| Formula | Space group | System | Method | Cell volume per atom [Å³/atom] | experiment |
|---|---|---|---|---|---|
| In$_{3}$Au$_{4}$La | P4/mmm | - | r²SCAN | 23.7 | - |
| CaIrO3 | P6322 | +0.5% biaxial strain in the (0001) plane | HISS | 13.5 | unstrained CaIrO3 (Cmcm): volume = 11.34 Å³/atom (298 K, diffraction) |